DFT results

Cd₃In₂S₆ in #8 was studied in r2SCAN+rVV10, where its net moment equals 0.00 μB per atom. Within optB86b-vdW, RhPd in #166 is found to have a volume of 14.3 Å³ per atom. Sc₂InAl₂ in #127 was studied in DFT-r2SCAN, where its energy of formation equals -0.43 eV per atom. Ti₄SiC₂ in #63 was studied in DFT-r2SCAN, where its shear modulus equals 123 GPa and its Young's modulus equals 304 GPa. Within r2SCAN+U, Li4PbMnO6 in C2 is found to have a free path beyond which half of the heat is carried at 300 K by the Boltzmann equation in r2SCAN+U of 20.7 nm and a share of the heat-carrying phonons' scattering that is by four-phonon collisions at 300 K by the Boltzmann equation in r2SCAN+U of 14.9 %. Within the Boltzmann equation for a metal (r2SCAN, scaled by Ziman's formula, with PBEsol's spin-orbit correction), HfNbInC in P-3m1 is found to have a phonon-limited resistivity at 77 K by Ziman's formula in r2SCAN, with any correction for spin-orbit coupling of 5.11 μΩ cm. a Sc₂IrIn(100) slab in #225 was studied in DFT-r2SCAN, where its work function equals 3.54 eV. Cu₂ZnSnTe₃Se in #8 was studied in r2SCAN+rVV10, where its free path beyond which half of the heat is carried at 300 K by the Boltzmann equation in r2SCAN equals 136.3 nm and its share of the heat-carrying phonons' scattering that is by four-phonon collisions at 300 K by the Boltzmann equation in r2SCAN equals 15.0 %. Within r2SCAN, with HSE06's ε∞, Mg5NiO6 in C2/m is found to have a static permittivity of 9.8. Within DFT-HSE06, YGaN₂ in #33 is found to have a volume of 14.3 Å³ per atom. Within DFT-r2SCAN, CaAu2Si2 in I4/mmm is found to have a volume of 18.9 Å³ per atom. In the lab, CaAu2Si2 (I4/mmm) shows a volume of 18.70 Å³/atom (diffraction). Within DFT-r2SCAN, PbIn₂O₅ in #62 (temperature: 300) is found to have a lattice thermal conductivity along c at 300 K by the Boltzmann equation in r2SCAN of 1.16 W/(m K). Within DFT-r2SCAN, CdAlAsSe in R3m is found to have a volume of 25.3 Å³ per atom. Ti₂P in #62 was studied in DFT-r2SCAN, where its net moment equals 0.00 μB per atom. Within DFT-r2SCAN, NiCrO₄ (nickel chromate) in #63 is found to have a volume of 11.3 Å³ per atom. When it is measured, the volume is 11.57 Å³/atom (diffraction). YSc2Zn in Pnma (gap: HSE06, wavelength: 365, period: 100, width: 30, height: 150) was studied in r2SCAN, with independent particles, where its film's refractive index n at 365 nm equals 1.84 and its film's extinction coefficient k at 365 nm equals 2.11.